Calculated properties

Compound	Symmetry	System	Method	Remark	Result	expt.
TiSe2	-	sheet	DFT-PBEsol	-	N(E) within ~0.2 eV of E$_F$ 0.310 states/eV per atom	-
BaTaO$_3$	Pm$\bar{3}$m, No. 221	-3% biaxial strain in the (001) plane, other dimensions held	DFT-PBEsol	-	N(E) within ~0.2 eV of E$_F$ 0.210 states/eV per atom; elastic strain energy 42.15 meV atom⁻¹; ⟨σ$_∥$⟩ (tension positive) -17.64 GPa	-
rock-salt CsF	Fm-3m	-	DFT-PBEsol	-	electron effective mass m* 0.40 m0	-
InSn	P63/mmc	-	DFT (LDA)	doubtful	N(E) within ~0.2 eV of E$_F$ 0.551 states/eV per atom; mean magnitude of the group velocity on the Fermi surface 10.72 10⁵ m/s	-
WVSi	I4mm, No. 107	-	PET-OMat-S (machine-learned potential)	-	volume 14.1 Å^3/atom	-
AuCuIn2Sn4	P-3m1	-1.6% biaxial strain in the (10-10) plane	DFT-PBEsol	-	N(E) within ~0.2 eV of E$_F$ 0.362 states/eV per atom; elastic strain energy 2.540 meV atom⁻¹; ⟨σ$_∥$⟩ (tension positive) -1.039 GPa	-
TiNb$_2$TaC$_4$	P2/m, No. 10	+2.4% uniaxial strain along [010]	DFT-PBEsol	without LO-TO splitting	highest phonon wavenumber at q = 0 (without LO–TO splitting) 718 cm⁻¹	-
In5Al2PAs6	Imm2	-	PET-OMat-S+D3(BJ) (machine-learned potential)	-	formation energy per atom -0.22 eV/atom	-
ZrN	P6$_3$/mmc, No. 194	+1% uniaxial strain along [0001], other dimensions held	DFT-PBEsol	-	N(E) within ~0.2 eV of E$_F$ 0.277 states/eV per atom	-
ZrSnSe4	-	sheet	DFT-PBE	-	work function 5.87 eV	-
WVO4	Pmn21	+1.5% biaxial strain in the (010) plane	DFT-PBE	-	longest V–X distance (X = first-shell neighbor) 2.063 Å; strain perpendicular to the (010) plane -1.561 %	-
NaBiO$_2$	P6$_3$/mmc, No. 194	-	DFT-PBE	-	volume 19.5 Å^3/atom	NaBiO2 (C2/c): volume = 15.60 Å³/atom (diffraction)